Within PET-MAD-S 1.6 (machine-learned potential), HfZr$_{2}$Co$_{3}$Zn$_{3}$In$_{3}$ (space group Imm2) (remark: without LO-TO splitting) is found to have a highest optical phonon frequency at Γ of 228 cm-1. Within PET-OMAD-S (machine-learned potential), SnSi$_{3}$ (space group Pmmn) (at the lattice parameters of GeSi$_{3}$) (remark: without LO-TO splitting) is found to have a highest optical phonon frequency at Γ of 557 cm-1. Within rVV10, Sb2AsP9 (space group P1) (remark: without LO-TO splitting) is found to have a highest optical phonon frequency at Γ of 396 cm-1. Within PBEsol, Cd$_{2}$Ag$_{3}$ (space group Immm) (-3% [001] uniaxial strain) (remark: without LO-TO splitting) is found to have a highest optical phonon frequency at Γ of 149 cm-1. Within LDA, As4Se3 (space group R-3m) (remark: doubtful: it relaxed to a cell whose proportions differ from the given one's by over 8%; without LO-TO splitting) is found to have a highest optical phonon frequency at Γ of 261 cm-1. Within LDA, Al$_{5}$PBi$_{2}$Sb$_{2}$ (space group R3m) (remark: without LO-TO splitting) is found to have a highest optical phonon frequency at Γ of 417 cm-1. Al3PAsSb (space group Cm) was studied in PET-OMAD-S (machine-learned potential) (remark: without LO-TO splitting), where its highest optical phonon frequency at Γ equals 410 cm-1. rhombohedral GeTe (+0.75% shear deformation between [0001] and [1$\bar{1}$00]) was studied in r2SCAN (remark: without LO-TO splitting), where its highest optical phonon frequency at Γ equals 158 cm-1. In the lab, unstrained GeTe (rhombohedral, R3m) shows a highest zone-centre phonon of 140 cm⁻¹ (A1 mode, Raman). Within LDA+SOC, In$_{4}$Sb$_{3}$Bi (space group P$\bar{4}$3m) ((001)-plane biaxial strain: +1.5%) (remark: without LO-TO splitting) is found to have a highest optical phonon frequency at Γ of 170 cm-1. InAl$_{4}$N$_{2}$Sb$_{3}$ (space group R3m) was studied in PET-OMat-S (machine-learned potential) (remark: without LO-TO splitting), where its highest optical phonon frequency at Γ equals 673 cm-1. B$_{2}$NP (space group Pmc2$_{1}$) was studied in r2SCAN (remark: without LO-TO splitting), where its highest optical phonon frequency at Γ equals 960 cm-1. Within PET-OMAD-S (machine-learned potential), Rb$_{2}$NaP (space group P6$_{3}$/mmc) ((0001)-plane biaxial strain: +0.75%) (remark: without LO-TO splitting) is found to have a highest optical phonon frequency at Γ of 170 cm-1. Ca2GeSiN4 (space group I-4) was studied in PBEsol (remark: without LO-TO splitting), where its highest optical phonon frequency at Γ equals 828 cm-1. KAgC$_{2}$ (space group P4/mmm) was studied in MACE-MPA-0 (machine-learned potential) (remark: without LO-TO splitting), where its highest optical phonon frequency at Γ equals 1935 cm-1. Experiment gives it a highest zone-centre phonon of 1963 cm⁻¹ (Raman). LiScCuAl (space group F$\bar{4}$3m) (at the lattice parameters of LiScAuAl) was studied in rev-vdW-DF2 (remark: without LO-TO splitting), where its highest optical phonon frequency at Γ equals 375 cm-1. Rb$_{2}$LiAlF$_{6}$ (space group Fm$\bar{3}$m) was studied in N12 (remark: without LO-TO splitting), where its highest optical phonon frequency at Γ equals 542 cm-1. Within r2SCAN, Na$_{2}$HgSiS$_{2}$Se$_{2}$ (space group Fmm2) (remark: without LO-TO splitting) is found to have a highest optical phonon frequency at Γ of 495 cm-1. Within PET-OMAD-S+D3(BJ) (machine-learned potential), K$_{4}$Cu$_{4}$SeS$_{3}$ (space group Imm2) ((010)-plane biaxial strain: +1.2%) (remark: without LO-TO splitting) is found to have a highest optical phonon frequency at Γ of 320 cm-1. Within HSE06, NiAl4Ge (space group P4/mmm) (remark: without LO-TO splitting) is found to have a highest optical phonon frequency at Γ of 366 cm-1. Within r2SCAN, orthorhombic CsZn2GaSe4 (space group I222) (remark: without LO-TO splitting) is found to have a highest optical phonon frequency at Γ of 342 cm-1. Within PET-OMat-S (machine-learned potential), Ta$_{3}$NbNi$_{2}$ (space group Fmm2) (remark: without LO-TO splitting) is found to have a highest optical phonon frequency at Γ of 321 cm-1. Within PBEsol, La$_{4}$SnGe$_{3}$ (space group Cm) (remark: without LO-TO splitting) is found to have a highest optical phonon frequency at Γ of 173 cm-1. Within PBE0, GdNbO$_{4}$ (space group I4$_{1}$/amd) (remark: without LO-TO splitting) is found to have a highest optical phonon frequency at Γ of 917 cm-1. InGa3Sb4 (space group P-4m2) was studied in PET-MAD-S 1.6 (machine-learned potential) (remark: without LO-TO splitting), where its highest optical phonon frequency at Γ equals 217 cm-1. Nb$_{2}$GeC MAX phase (space group P6$_{3}$/mmc) (at the lattice parameters of Nb$_{2}$AuC) was studied in PET-OMat-S (machine-learned potential) (remark: without LO-TO splitting), where its highest optical phonon frequency at Γ equals 574 cm-1. Within rVV10, CaClI (space group P3m1) (remark: without LO-TO splitting) is found to have a highest optical phonon frequency at Γ of 210 cm-1. Within HSE06, GaAl$_{3}$N$_{2}$As$_{2}$ (space group P3m1) (remark: without LO-TO splitting) is found to have a highest optical phonon frequency at Γ of 700 cm-1. Within HSE06, Cu$_{4}$Si (space group I4/m) (remark: without LO-TO splitting) is found to have a highest optical phonon frequency at Γ of 260 cm-1. CaCdBr$_{2}$ (space group R$\bar{3}$m) was studied in HSE06 (remark: without LO-TO splitting), where its highest optical phonon frequency at Γ equals 237 cm-1. Mg$_{6}$In$_{2}$N (space group Fm$\bar{3}$m) was studied in WC (remark: without LO-TO splitting), where its highest optical phonon frequency at Γ equals 436 cm-1. Within r2SCAN, GaAlBP3 (space group C2221) (remark: without LO-TO splitting) is found to have a highest optical phonon frequency at Γ of 654 cm-1. Within MACE-MPA-0 (machine-learned potential), Ti2TaRe3 (space group P3m1) (remark: without LO-TO splitting) is found to have a highest optical phonon frequency at Γ of 301 cm-1.